Computed values

[r2SCAN+rVV10] α-caesium chloride (Pm-3m, no. 221) (remark: without LO-TO splitting): highest Γ-point phonon frequency = 107 cm⁻¹ [experiment: CsCl (Pm-3m): highest zone-centre phonon 101 cm⁻¹ (film, far-infrared transmission)]
[r2SCAN] RhBO3 (R-3c) (remark: without LO-TO splitting): highest Γ-point phonon frequency = 1299 cm⁻¹
[r2SCAN] La3Si2O7Cl3 (P2_1, no. 4) (remark: without LO-TO splitting): highest Γ-point phonon frequency = 1067 cm⁻¹
[r2SCAN] ZnBeS2 (Pmn2_1, no. 31) (remark: without LO-TO splitting): highest Γ-point phonon frequency = 584 cm⁻¹
[r2SCAN+rVV10] Fr2TcCl6 (Fm-3m, no. 225) (remark: without LO-TO splitting): highest Γ-point phonon frequency = 324 cm⁻¹
[r2SCAN] CuAl3As2Se2 (P-4m2, no. 115) (remark: without LO-TO splitting): highest Γ-point phonon frequency = 404 cm⁻¹
[r2SCAN] AgZnF5 (P-1, no. 2) (remark: without LO-TO splitting): highest Γ-point phonon frequency = 607 cm⁻¹
[r2SCAN+rVV10] Ca2CuO2Br2 (I4/mmm, no. 139) (remark: without LO-TO splitting): highest Γ-point phonon frequency = 626 cm⁻¹
[r2SCAN+U] CaMnO3 (R-3) (remark: without LO-TO splitting): highest Γ-point phonon frequency = 669 cm⁻¹
[r2SCAN] Sr2ZnSnO5 (Cmc2_1, no. 36) (remark: without LO-TO splitting): highest Γ-point phonon frequency = 598 cm⁻¹
[r2SCAN] BaSb2B2O7 (R32, no. 155) (remark: without LO-TO splitting): highest Γ-point phonon frequency = 1008 cm⁻¹
[r2SCAN+rVV10] AlSbSe4 (C2/m, no. 12) (remark: without LO-TO splitting): highest Γ-point phonon frequency = 334 cm⁻¹